Calculated properties

* MgCd2Se3 (P-3m1): DFT-PBEsol average volume per atom 21.7 Å3/atom
* BaTiPt intermetallic (P4/nmm, No. 129): DFT-PBEsol average volume per atom 25.1 Å3/atom
* ordered ZnS0.2Se0.4Te0.4 (I-4m2, No. 119): DFT-PBEsol average volume per atom 23.8 Å3/atom
* Sc6TeSSe (Cm, No. 8): PET-MAD-S 1.6 (machine-learned potential) average volume per atom 21.3 Å3/atom
* LaTa2SiGeC (P4mm, No. 99): PET-MAD-S 1.6 (machine-learned potential) average volume per atom 17.7 Å3/atom
* ordered Sn0.5Ge0.5Si2N4 (Pm, No. 6): DFT-r2SCAN average volume per atom 11.6 Å3/atom
* Sc3HfC2Sb2 (P3m1, No. 156): DFT-PBEsol average volume per atom 17.3 Å3/atom
* MnFe2PtNi4 intermetallic (Amm2, No. 38): MACE-MPA-0 (machine-learned potential) average volume per atom 12.1 Å3/atom
* ordered Ba2NBr0.5I0.5 (C2/m, No. 12): DFT-r2SCAN average volume per atom 30.6 Å3/atom
* MgHgGePbP4 (I-4): rSCAN average volume per atom 24.5 Å3/atom
* TiRh4In2Ga intermetallic (P4/mmm, No. 123): PET-MAD-S 1.6 (machine-learned potential) average volume per atom 15.4 Å3/atom
* L21 TiPd2Al: EAM (force field) average volume per atom 16.6 Å3/atom
* Li4SeO5 (C2/c, No. 15): SevenNet-l3i5 (machine-learned potential) average volume per atom 10.1 Å3/atom
* Ca2MgTe2S (Immm, No. 71): DFT-HSE06 average volume per atom 27.6 Å3/atom
* Ti5VGa6 intermetallic (Immm, No. 71): r2SCAN+D3(BJ)-ATM average volume per atom 14.9 Å3/atom
* Pt2NiCu5 (R3m): DFT-r2SCAN average volume per atom 12.6 Å3/atom
* Co5IrCu2Al6 (Pm): DFT-PBEsol average volume per atom 12.6 Å3/atom
* V2MnSi6 (vanadium manganese silicide) (C222, No. 21): PET-OMat-S (machine-learned potential) average volume per atom 12.3 Å3/atom
* Li6NCl3 (P-3m1, No. 164): DFT-PBEsol average volume per atom 13.9 Å3/atom
* Zr6N6TeS2 (P-31m, No. 162): r2SCAN+SOC average volume per atom 15.4 Å3/atom
* rutile (TiO2): MACE-MPA-0 (machine-learned potential) average volume per atom 10.7 Å3/atom [experiment: volume 10.41 Å³/atom (diffraction)]
* TiCu3Al2 intermetallic (P63/mmc, No. 194): EAM (force field) (remark: doubtful: it relaxed to a cell whose proportions differ from the given one's by over 8%) average volume per atom 14.7 Å3/atom
* Cu4Si2SeS5 (Cm): PET-OMAD-S (machine-learned potential) average volume per atom 17.6 Å3/atom
* Pd2GeO6 (C2/m, No. 12): r2SCAN+D3(BJ) average volume per atom 11.3 Å3/atom
* Ca2PdPtIn (C2): BEEF-vdW average volume per atom 23.9 Å3/atom
* AgRa2ReO6 (silver radium rhenium oxide) (Fm-3m, No. 225): OFR2 average volume per atom 15.3 Å3/atom
* HfPdSb (hafnium palladium antimonide) (Pnma, No. 62): DFT-r2SCAN average volume per atom 19.3 Å3/atom
* Rb3Cd2Cl7 (rubidium cadmium chloride) (I4/mmm, No. 139): SevenNet-l3i5 (machine-learned potential) average volume per atom 31.5 Å3/atom
* ordered CdSe0.25S0.75 (P-43m, No. 215): PBEsol+D3 average volume per atom 25.1 Å3/atom
* ScPd6Sn2 (P-62m): SevenNet-0 (machine-learned potential) average volume per atom 17.1 Å3/atom
* LuIrAl (P-62m): PET-OMat-S (machine-learned potential) average volume per atom 18.5 Å3/atom
* AuInSn (F-43m): DFT-r2SCAN average volume per atom 24.5 Å3/atom